First-principles data

## 2H β-GaSe, at 1 GPa
HSE06@PBE results
computed E_gap: 1.55 eV
experimental value: GaSe (P63/mmc) at ambient pressure: band gap 2.0 eV

## ordered Sn0.5Si0.5SeF (Pmn2_1)
PBE+D2 results
remark: doubtful: it includes the strain energy of another functional's geometry
formation enthalpy: -1.32 eV per atom

## PtNiGeSi (Pm), -1% biaxial strain in the (010) plane
MACE-MPA-0 (machine-learned potential) results
strain energy: 1.377 meV atom⁻¹
half-trace of the in-plane stress tensor (compression negative): -1.527 GPa

## Al (Ia-3), at 2.5 GPa
PBE results
lattice constant a: 7.115 angstrom
density: 1.990 g/cc
mean nearest-neighbour (NN) spacing: 2.515 angstrom
avg. NN distance at the Al site (4 neighbors): 2.656 angstrom
experimental value: Al (cubic, Fm-3m) at ambient pressure: density 2.7 g/cm³ (293 K)

## ordered WGe0.5Si0.5 (P-6m2)
r2SCAN results
mean atomic volume: 15.3 A^3/atom

## ordered Hf0.25Ti0.75Si (Pmc2_1)
PBE results
mean atomic volume: 15.6 A^3/atom

## CuIrSc4Zn2 (R-3m)
PBEsol results
lowest zone-centre optic mode frequency (negative when imaginary): 87.19 cm^-1

## γ-BrCu, +2% biaxial strain in the (111) plane
PBE results
hole conductivity effective mass (directional harmonic mean): 0.423 m_0
strain energy: 3.303 meV atom⁻¹
experimental value: unstrained BrCu (F-43m): hole mass 1.4 m_e (from emission band temperature shift, exciton-electron collision emission)